DFT results

Q: What does r2SCAN+U give for Ni2BaTeO6 in No. 162?
A: The maximum on-site magnetic moment is 1.70 μB, the magnetization is 0.00 T and the min(E_non-FM) − EFM is -4 meV per magnetic atom.

Task: estimate the r²SCAN result for Pt2Ir3Ni4Ta3 in No. 12.
Answer: ρ 17.40 g/cm³, energy above the convex hull of competing phases 31 meV per atom, cohesive energy (E_coh) 6.82 eV atom⁻¹ and D(EF) 0.33 per eV per atom

Q: What does HSE06 give for ordered AgI0.8Br0.2 in No. 71?
A: The calculated Eg is 1.87 eV.

Q: What does r2SCAN+U give for CsVS2O8 in No. 147?
A: The formation energy is -1.99 eV atom⁻¹.

Task: estimate the PBE result for ThAu2Si2 in I4/mmm (no spin).
Answer: bulk modulus K 127 GPa

Task: estimate the r²SCAN result for Hg2SO4 in No. 3 (spin-unpolarized).
Answer: atomic volume 18.4 Å3/atom
As measured, Hg2SO4 (P2/c) has a volume of 16.61 Å³/atom (diffraction).

Q: What does r2SCAN+rVV10 give for Zr5S9Cl2 in C2/m?
A: The calculated band gap Eg of an isolated single layer is 1.08 eV.

Q: What does r²SCAN give for MnP-type CoP (spin-unpolarized)?
A: The ρ is 6.64 g/cm³, the cohesive energy (E_coh) is 4.56 eV atom⁻¹ and the D(EF) is 0.49 per eV per atom.
In experiments on CoP (Pnma), the density is 6.402 g/cm³ (x-ray).

Task: estimate the r²SCAN result for WMnB2 in I-4m2.
Answer: ρ 11.48 g/cm³, energy above the convex hull of competing phases 9 meV per atom, cohesive energy (E_coh) 6.32 eV atom⁻¹ and D(EF) 0.34 per eV per atom

Task: estimate the r2SCAN+rVV10 result for MgI2 in Pnnm.
Answer: atomic volume 33.8 Å3/atom
As measured, MgI2 (P-3m1) has a volume of 34.18 Å³/atom (150 K, diffraction).

Task: estimate the r²SCAN result for Al3CdTh2 in No. 191.
Answer: formation energy -0.39 eV atom⁻¹

Task: estimate the r²SCAN result for ReRb2F6 in No. 225.
Answer: formation energy -2.75 eV atom⁻¹

Task: estimate the r²SCAN result for CaZn2P2 in P-3m1.
Answer: r2SCAN electronic dielectric constant 9.65

Q: What does r²SCAN give for NiWSi in No. 74?
A: The atomic volume is 12.1 Å3/atom.

Q: What does r²SCAN give for ReC4N3 in R-3c?
A: The formation energy is 0.95 eV atom⁻¹.

Task: estimate the r2SCANh result for alpha-MnNaO2.
Answer: formation energy -2.08 eV atom⁻¹

Q: What does r2SCAN+rVV10 give for ordered Cs0.5K0.5PaSe3 in No. 155?
A: The magnetic moment per atom is 0.00 μ_B/atom.

Q: What does r2SCAN fit to orders, Monte Carlo give for TaOsK2O6 in No. 225 (transition: Néel)?
A: The Néel temperature from energy mapping is 150 K.

Task: estimate the r²SCAN result for CoWB in No. 189 (spin-unpolarized).
Answer: atomic volume 10.2 Å3/atom
When CoWB (Pnma) is measured, the volume is 10.20 Å³/atom (diffraction).

Q: What does r2SCAN+rVV10 give for SnSe in P-3m1?
A: The ρ is 5.41 g/cm³, the energy above the convex hull of competing phases is 104 meV per atom, the cohesive energy (E_coh) is 3.46 eV atom⁻¹ and the D(EF) is 0.08 per eV per atom.
Experimentally, SnSe (Pnma) has a density of 6.18 g/cm³ (theoretical (fully dense) density) and a cohesive energy of 619 kJ/mol, or 3.21 eV per atom (heats of formation).

Task: estimate the r2SCAN+U result for Ni2Na3O5 in No. 11.
Answer: atomic volume 10.3 Å3/atom

Task: estimate the r²SCAN result for Fe2LaGe2 in No. 139.
Answer: modulus of rigidity 46 GPa and Young modulus 120 GPa

Task: estimate the r2SCANh result for Bi2Sr2Ba2O9 in No. 164.
Answer: magnetic moment per atom 0.00 μ_B/atom

Task: estimate the PBE result for Al2TaB6 in No. 191 (spin-unpolarized).
Answer: formation energy -0.25 eV atom⁻¹